{"formula": "BeGaB", "sg": "F-43m", "xc": "LDA", "theoretical bandgap energy [eV]": 0.00}
{"formula": "B2 ruthenium monoaluminide", "xc": "LDA", "N(E) within ~0.2 eV of EF [states/eV per atom]": 0.756, "avg. Fermi velocity vF [10⁵ m/s]": 5.807, "isotropic shear modulus μ (Hill approximation) [GPa]": 119.8, "modulus of elasticity (Hill average) [GPa]": 306.8, "c11 [GPa]": 357.3, "c12 [GPa]": 170.7, "experiment": "shear modulus = 106 GPa (polycrystal, experimental column of Table 8), Young's modulus = 267 GPa (B2)"}
{"formula": "BaLa2Ca3", "sg": "P4/mmm", "xc": "AM05", "N(E) within ~0.4 eV of EF [states/eV per atom]": 1.542}
{"formula": "TaNb3Pd4", "sg": "I4/mmm", "xc": "HSE", "N(E) within ~0.4 eV of EF [states/eV per atom]": 0.574, "highest zone-center phonon frequency of the computed cell [cm⁻¹]": 238.3, "ΔE_mix vs. P4/mmm NbPd and P4/mmm TaPd [meV atom⁻¹]": -2.714}
{"formula": "LiAlTe2O8", "sg": "C2/m", "case": "on the lattice of LiAlSe2O8", "xc": "GGA-PBEsol", "remark": "doubtful", "static dielectric constant ε0": 10.8}
{"formula": "orthorhombic perovskite yttrium indate", "xc": "LDA", "me* [mₑ]": 0.39}
{"formula": "MoTaAlC", "sg": "P6_3mc", "xc": "PET-OMat-S (machine-learned potential)", "c44 [GPa]": 123.7, "VRH Poisson's ratio": 0.261, "vL (polycrystal) [km/s]": 5.781, "transverse acoustic velocity vT in polycrystalline form [km/s]": 3.289, "ΘD (elastic) [K]": 451.0}
{"formula": "SrMg4SO4", "sg": "C2/m", "xc": "GGA-PBEsol", "mean high-frequency relative permittivity": 4.008, "long-wavelength index of refraction (isotropic average)": 2.002}